formula & symmetry & system & observed & method & remark & result \\
\hline
KNdTe$_2$ & R$\bar{3}$m, #166 & - & - & BEEF-vdW & - & largest local magnetic moment (spin contribution) 3.033 μB \\
Na2MnSnS4 & I-4 & +2% biaxial strain in the (001) plane & - & DFT (LDA) & - & largest local magnetic moment (spin contribution) 4.064 μB \\
Fe$_2$NiZnN & P4/mmm, #123 & - & - & hybrid DFT (HSE06) & - & largest local magnetic moment (spin contribution) 2.854 μB \\
corundum vanadium sesquioxide & R$\bar{3}$c, #167 & (11$\bar{2}$0) in-plane biaxial strain of +2%, no out-of-plane cell relaxation & unstrained V2O3 (R-3c): ordered moment 1.2 μB (for V) & hybrid DFT (HSE06) & doubtful: it relaxed to a cell whose proportions differ from the given one's by over 8% & largest local magnetic moment (spin contribution) 1.686 μB; ΔE vs. the undeformed cell 12.57 meV per atom; half-trace of the in-plane stress tensor (compression negative) 9.527 GPa \\
Ti$_6$WO$_{12}$ & R$\bar{3}$, #148 & - & - & DFT (r2SCAN) & doubtful: two programs disagree under PBEsol & largest local magnetic moment (spin contribution) 1.158 μB \\
MoFe$_2$GaN & P4/mmm, #123 & - & - & hybrid DFT (HSE06) & doubtful & largest local magnetic moment (spin contribution) 2.590 μB \\
CoPt$_3$O$_6$ & Cmmm, #65 & at a pressure of 8 GPa & - & vdW-DF2 & not the ground state & largest local magnetic moment (spin contribution) 2.571 μB \\
vanadium monoselenide & P6$_3$/mmc, #194 & - & - & SCAN & not the ground state & largest local magnetic moment (spin contribution) 2.650 μB \\
Ti$_3$RhCo$_2$ & P4/mmm, #123 & - & - & DFT (LDA) & doubtful & largest local magnetic moment (spin contribution) 0.000 μB \\
KGdTe2 & R-3m & +1.6% uniaxial strain along [0001], other dimensions held & - & r2SCAN+SOC & - & largest local magnetic moment (spin contribution) 6.782 μB; max. abs. orbital moment on a single atom 0.010 μB \\
cesium hexafluoroosmate(V) & R$\bar{3}$, #148 & - & - & hybrid DFT (HSE06) & - & largest local magnetic moment (spin contribution) 1.728 μB \\
K2NiF4-type Sr$_2$MnO$_4$ & - & (100) plane strained biaxially by +2.4% & unstrained Sr2MnO4 (K2NiF4 type, I4/mmm): ordered moment 2.42 μB (for Mn, along c, neutron diffraction) & hybrid DFT (HSE06) & not the ground state & largest local magnetic moment (spin contribution) 2.668 μB; ΔE vs. the undeformed cell 12.33 meV per atom; half-trace of the in-plane stress tensor (compression negative) 6.128 GPa \\
MnFe$_2$Al$_3$ & P4/mmm, #123 & at a pressure of 12 GPa & - & hybrid DFT (HSE06) & doubtful: the run may have ended in a false, metastable or unconverged electronic or spin state & largest local magnetic moment (spin contribution) 3.563 μB \\
TiAgF$_6$ & P$\bar{1}$, #2 & (001) plane strained biaxially by +1.5% & - & BLYP & - & largest local magnetic moment (spin contribution) 0.603 μB \\
FeIr$_7$ & Fm$\bar{3}$m, #225 & - & - & hybrid DFT (HSE06) & not the ground state & largest local magnetic moment (spin contribution) 3.740 μB; Voigt-Reuss-Hill Poisson ratio ν$_{VRH}$ 0.240; polycrystalline longitudinal sound velocity 5.626 km/s; transverse acoustic velocity v$_T$ in polycrystalline form 3.291 km/s; Debye temperature derived from elastic moduli 451.6 K \\
RuLaBa2O6 & P-1 & +1% biaxial strain parallel to (100) & unstrained RuLaBa2O6 (P-1): ordered moment 1.96 μB (powder, for Ru, neutron diffraction) & PBEsol+SOC & not the ground state & largest local magnetic moment (spin contribution) 1.929 μB; max. abs. orbital moment on a single atom 0.031 μB \\
MoHgInF$_6$ & P312, #149 & - & - & hybrid DFT (HSE06) & doubtful: two programs disagree under PBEsol & largest local magnetic moment (spin contribution) 0.626 μB \\
nickel orthosilicate spinel & - & (110) plane strained biaxially by -1.6% & Ni2SiO4 (Pnma): ordered moment 2.08 μB (for Ni, the larger of two sites' moments, at 2 K, by neutron diffraction, on a powder) & optB88-vdW & - & largest local magnetic moment (spin contribution) 1.560 μB \\
LiFeF$_4$ & Cmmm, #65 & - & - & hybrid DFT (HSE06) & - & largest local magnetic moment (spin contribution) 4.224 μB \\
Rb$_2$FeBr$_4$ & I4/mmm, #139 & - & - & r2SCAN+rVV10 & not the ground state & largest local magnetic moment (spin contribution) 3.642 μB \\
CaReF$_6$ & R$\bar{3}$m, #166 & lattice fixed to that of SrReF$_6$ & - & r2SCAN+rVV10 & - & largest local magnetic moment (spin contribution) 2.583 μB \\
MnGe$_4$S$_2$Se$_3$ & R3m, #160 & - & - & DFT-PBEsol & not the ground state & largest local magnetic moment (spin contribution) 4.226 μB \\
Eu$_2$FeH$_6$ & Fm$\bar{3}$m, #225 & - & - & hybrid DFT (HSE06) & - & largest local magnetic moment (spin contribution) 6.879 μB \\
LaCoAs & I4$_1$md, #109 & - & - & HISS & - & largest local magnetic moment (spin contribution) 1.749 μB \\